Calculated properties

Crystal & Symmetry & Case & Method & Remark & Result & lab value \\
\hline
MgZn3O4 & P3m1 & at 3 GPa & GGA-PBEsol & - & unit-cell edge length a 3.229 Å; c-axis lattice parameter 20.59 Å; D_calc 5.081 g/cm^3; average nearest-neighbor distance 1.960 Å; minimum first-shell distance around Mg 1.946 Å; longest Mg–X distance (X = first-shell neighbor) 1.968 Å & - \\
trigonal Sn2ZrS6 & P-3m1 & - & GW (G₀W₀@PBE) & - & computed band-gap energy 1.91 eV & - \\
cubic tungsten trisulfide & Pm-3m & - & SevenNet-0 (machine-learned potential) & - & ΔE (vs. P6/mmm phase) 90.16 meV atom⁻¹ & - \\
Fe & I4/mmm & - & r²SCAN & - & mean density of states in a window of roughly ±0.4 eV centred on E_F 1.064 states/eV per atom; largest local spin magnetic moment μ_spin 2.399 μ_B & Fe (fcc, Fm-3m): ordered moment 0.7 μB (for Fe, metastable fcc phase) \\
In3BP4 & Pm & - & PET-OMat-S (machine-learned potential) & - & enthalpy of formation -0.04 eV per atom & - \\
orthorhombic tantalum pentoxide & Cmmm & +2% uniaxial strain along [010] & GGA-PBE & - & longest Ta–X distance (X = first-shell neighbor) 2.277 Å; average transverse strain -0.559 % & - \\
La2MgTl & Fm-3m & - & LDA (VWN) & - & mean density of states in a window of roughly ±0.2 eV centred on E_F 0.978 states/eV per atom; average v_F 2.380 10⁵ m/s & - \\
hexagonal silver aluminate & P63/mmc & +3% biaxial strain in the (0001) plane & SevenNet-l3i5+D3(BJ) (machine-learned potential) & - & elastic strain energy 20.93 meV atom⁻¹; half-trace of the in-plane stress tensor (compression negative) 9.450 GPa & - \\
cubic La2FeTiS6 & Fm-3m & at 6 GPa & GGA-PBEsol & - & volume per atom 17.8 Å^3/atom & - \\
tetragonal NbNi9Al2 & P4/mmm & - & optB88-vdW & doubtful & mean density of states in a window of roughly ±0.4 eV centred on E_F 0.529 states/eV per atom & - \\
tetragonal FePt2Ni3 & P4/mmm & +2% biaxial strain in the (001) plane & PET-OMat-S (machine-learned potential) & - & volume per atom 12.8 Å^3/atom & - \\
Mn2CoNiSb2 & R3m & at 3 GPa & GGA-PBEsol & - & net magnetic moment μ 1.17 μB per atom & - \\
rhombohedral Mg2ZrTiS6 & R3 & -3% uniaxial strain along [11-20] & optB86b-vdW & - & computed E_g^dir 1.218 eV & - \\
TiVSi4 & P2/c & +1% uniaxial strain along [100] & CHGNet 0.3.0 (machine-learned potential) & - & elastic strain energy 0.238 meV atom⁻¹; stress along the uniaxial loading direction (positive for tension) 0.589 GPa & - \\
rhombohedral LaBiFe2O6 & R3 & - & GGA-PBE & doubtful & direction-averaged hole mass m_h (harmonic mean) 2.964 m₀ & - \\
beta-MnO2 & P42/mnm & - & GGA-PBE & not the ground state & largest local spin magnetic moment μ_spin 2.710 μ_B & ordered moment 2.34 μB (rutile, for Mn, neutron scattering) \\
Cs2PbZnBr6 & Pmm2 & at 2 GPa & DFT-LDA & - & longest Cs–X distance (X = first-shell neighbor) 3.897 Å; ΔV/V_0 -6.539 % & - \\
orthorhombic Lu2In3Al3 & Pmm2 & - & PET-OMAD-S (machine-learned potential) & - & volume per atom 20.7 Å^3/atom & - \\
ZrTi3Te4P2 & - & 2D sheet, +4.5% biaxial strain in its plane & GGA-PBEsol & - & average nearest-neighbor distance 2.638 Å; thickness t measured between outermost atomic centres 6.190 Å; minimum first-shell distance around Ti 2.490 Å; longest Ti–X distance (X = first-shell neighbor) 2.824 Å & - \\
cubic BaSrZr2O6 & Fm-3m & - & SevenNet-0 (machine-learned potential) & without LO-TO splitting & highest phonon wavenumber at q = 0 (without LO–TO splitting) 804 cm⁻¹ & - \\
tetragonal NbWO5 & I4mm & - & GGA-PBE & - & enthalpy of formation -2.24 eV per atom & - \\
orthorhombic ZrSi2O6 & C222 & - & GGA-PBE & doubtful & direction-averaged hole mass m_h (harmonic mean) 1.894 m₀ & - \\
trigonal InGaP2 & P3m1 & -0.8% biaxial strain in the (0001) plane & GGA-PBE & without LO-TO splitting & highest phonon wavenumber at q = 0 (without LO–TO splitting) 342 cm⁻¹ & unstrained InGaP2 (alloy, F-43m): highest zone-centre phonon 372 cm⁻¹ (infrared transmission) \\
sulphotsumoite (Bi3Te2S) & - & -2.4% biaxial strain in the (0001) plane, other dimensions held & PBE+D3(BJ) & doubtful: the gap is so narrow that the bands may be crossed or inverted & computed E_g^dir 0.163 eV & - \\
rhombohedral Zn5S3Se2 & R3m & at 2 GPa & GGA-PBEsol & - & volume per atom 19.9 Å^3/atom & - \\
orthorhombic PbSnSTe & Pmm2 & -1% biaxial strain in the (001) plane & GGA-PBE & - & computed band-gap energy 0.00 eV & - \\
trigonal PbHgSeTe & P3m1 & - & r²SCAN & without LO-TO splitting & highest phonon wavenumber at q = 0 (without LO–TO splitting) 144 cm⁻¹ & - \\
TaVN2 & P3m1 & - & GGA-PBEsol & - & mean density of states in a window of roughly ±0.4 eV centred on E_F 0.554 states/eV per atom & - \\
TiWCN & R3m & - & GGA-PBEsol & - & enthalpy of formation -0.80 eV per atom & - \\
rhombohedral TaNb3C3 & R3m & - & GGA-PBE & - & unit-cell edge length a 3.139 Å; c-axis lattice parameter 30.75 Å; D_calc 9.407 g/cm^3; average nearest-neighbor distance 2.200 Å; minimum first-shell distance around Ta 2.150 Å; longest Ta–X distance (X = first-shell neighbor) 2.150 Å & - \\
cubic Ba2ZrTiO6 & Fm-3m & +0.5% uniaxial strain along [110] & GGA-PBEsol & - & computed band-gap energy 2.36 eV & unstrained Ba2ZrTiO6 (alloy, Pm-3m): band gap 3.3 eV (diffuse reflectance) \\
tetragonal Hg2PbS2Se & I-4m2 & - & rSCAN & doubtful: it includes the strain energy of another functional's geometry & enthalpy of formation -0.31 eV per atom & - \\